* orthorhombic RuFeMn₂ (space group Pmm2), at 4 GPa: OFR2 volume 10.9 Å³/atom
* orthorhombic CoMn (space group Pmma), under biaxial strain of +1% in the (001) plane: mBEEF volume 10.0 Å³/atom
* tetragonal Ga₂MnSe₄ (space group I4̄2m): PBEsol0 volume 24.2 Å³/atom [experiment: Ga2MnSe4 (I-4): volume = 24.76 Å³/atom (diffraction)]
* hexagonal Nb₅TaN₆ (space group P6̄2m): r²SCAN volume 10.6 Å³/atom
* rhombohedral Mg₃Ba₃SbAs₂H₃ (space group R3): PET-MAD-S 1.6 (machine-learned potential) volume 23.7 Å³/atom
* tetragonal CdLiPTe₄ (space group I4̄): HSE volume 34.3 Å³/atom
* rhombohedral AgAuMgBa (space group R3m): GGA-PBEsol volume 26.6 Å³/atom
* tetragonal PbHgCu₂S₄ (space group I4̄2m), under biaxial strain of +1% in the (001) plane: r2SCAN+rVV10 volume 22.0 Å³/atom
* orthorhombic In₃Cu₂TiZr₂ (space group Amm2): HSE03 volume 19.0 Å³/atom
* Cd5Cu (space group Pmmm): HSE volume 20.1 Å³/atom
* tetragonal AuH₄WNS₄ (space group I4̄): SCAN+rVV10 volume 16.1 Å³/atom
* cubic ordered Mg₀.₇₅Hg₀.₂₅Se (space group P4̄3m): GGA-PBEsol volume 26.8 Å³/atom
* rhombohedral GaIn₂Y₂N₅ (space group R3̄m): MACE-MPA-0 (machine-learned potential) volume 13.1 Å³/atom
* stannite-type ZnCu₂GeS₄, under biaxial strain of -1% in the (001) plane: CHGNet 0.3.0 (machine-learned potential) volume 19.0 Å³/atom
* Ti2MoAl5 (space group Pmmm): r²SCAN volume 15.5 Å³/atom
* rhombohedral InScNa₂Br₆ (space group R3): r²SCAN volume 31.7 Å³/atom